DFT results

Compound	Space group	System	Theory	Remark	Result	experiment
monoclinic ZrHfS₄	#12	2D slab, 2 layers thick	HSE	-	ionization potential (IP) 6.90 eV	-
rhombohedral Zn₂Hg₂BeTe₅	#160	-	PET-MAD-S 1.6+D3(BJ) (machine-learned potential)	-	elastic tensor component C44 17.64 GPa	-
tetragonal LiBGeO₄(100)	#82	film thickness 6.8 Å	GGA-PBE	-	ionization potential (IP) 7.13 eV	-
trigonal Zn₃CdMg₂O₆	#156	-	GGA-PBEsol	-	calculated largest gap near EF 1.318 eV; calculated highest occupied to lowest unoccupied eigenvalue gap 1.318 eV	-
tetragonal V₂BiLuO₈	#82	-	PBE+U	-	mean atomic volume 12.6 Å^3/atom	-
trigonal Al₅InN₆	#156	C on the N site (CN) (site 4 of 6), doped with 16.7% carbon	HSE	doubtful	net spin magnetic moment per cell 0.120 μ_B; max. atomic spin moment ms 0.067 μ_B	-
FeB-type TiSi	Pnma	(001) surface, 9.9 Å film	GGA-PBEsol	-	N(E) within ~0.2 eV of EF 0.836 states/eV per atom	-
3R-molybdenum ditelluride	-	2D slab, 3 layers thick	rSCAN	doubtful	electron affinity 4.05 eV	MoTe2 (P63/mmc): electron affinity = 4.14 eV (film, 5.6 nm, UPS valence edge combined with the Tauc gap)
monoclinic NbTaS₂Se₂	#12	2D slab, layer number N = 1	PBE+D3(BJ)	-	E_form -0.85 eV per atom	-
tetragonal B₂PN	#115	-	GGA-PBE	-	polycrystalline shear modulus in the Voigt-Reuss-Hill approximation 210.4 GPa; VRH Young's modulus 479.1 GPa; elastic tensor component C11 498.2 GPa; elastic tensor component C12 35.74 GPa	-
B2 RuHf(110)	#221	film thickness 9.1 Å	vdW-DF-cx	-	N(E) within ~0.2 eV of EF 0.627 states/eV per atom	-
trigonal Ga₄Te₃S	#156	-2% biaxial strain in the (0001) plane	PBE+D3(BJ)	-	calculated largest gap near EF 0.553 eV; calculated highest occupied to lowest unoccupied eigenvalue gap 0.553 eV	-